According to GGA-PBEsol, Zn$_6$SeTe$_5$ (space group P3m1) (uniaxial strain ε = -1% along [1$\bar{1}$00]) has a hole mass (harmonic mean over directions) of 0.218 m_e, an energy relative to the unstrained cell of 0.646 meV/atom and a uniaxial stress, positive in tension of -0.652 GPa.
According to r²SCAN, ordered AlP$_{0.5}$Sb$_{0.5}$ (space group P3m1) (remark: doubtful: it includes the strain energy of another functional's geometry) has a formation energy of -0.42 eV per atom.
At the GGA-PBEsol level, fluorite CeO$_2$ shows a lowest optical phonon at the zone centre (negative if imaginary) of 276.5 cm⁻¹ and a mean electronic relative permittivity of 7.768. As measured, CeO2 (Fm-3m) has an electronic permittivity of 5.31 (single crystal, transmissivity and reflectivity).
According to GGA-PBE, Ru2Co3Ni3 (space group P4mm) has a magnetic moment of 1.00 μB per atom.
According to GGA-PBEsol, Fe2GeSi (space group P-6m2) (+3% biaxial strain in the (0001) plane) has a magnetic moment of 0.53 μB per atom. Experiment gives unstrained FeSi0.5Ge0.5 (alloy, P213) a saturation moment per atom of 0.1 μB (polycrystal, spontaneous moment).
At the WC level, NbTaAsP (space group Imm2) (remark: doubtful) shows a mean Fermi velocity of 3.150 10⁵ m/s.
At the revTPSS level, Hf$_2$CN (space group R$\bar{3}$m) ((11$\bar{2}$0)-plane biaxial strain: +3%) shows a theoretical band gap of 0.00 eV.
At the r²SCAN level, Pt (space group Fm-3m) shows a bulk modulus of 266 GPa. Experimentally, Pt (Fm-3m) has a bulk modulus of 282.7 GPa (298 K).
At the PET-OMAD-S (machine-learned potential) level, TiSiTaC$_3$ (space group C222$_1$) shows a transverse speed of sound in a polycrystal of 3.226 km/s and an elastic Debye temperature of 466.0 K.
According to optB88-vdW, ordered GeS$_{0.5}$Se$_{0.5}$ (space group Pmn2$_1$) has a volume of 23.8 Å³ per atom.
At the GGA-PBE level, AlSc$_2$InSe$_6$ (space group R3) shows a theoretical band gap of 0.74 eV.
According to RPBE, ordered Ta$_{0.5}$Nb$_{0.5}$P (space group Pmm2) (Pmm2 chemical order, 25% hetero-pairs) (remark: doubtful: it includes the strain energy of another functional's geometry) has a formation energy of -0.92 eV per atom.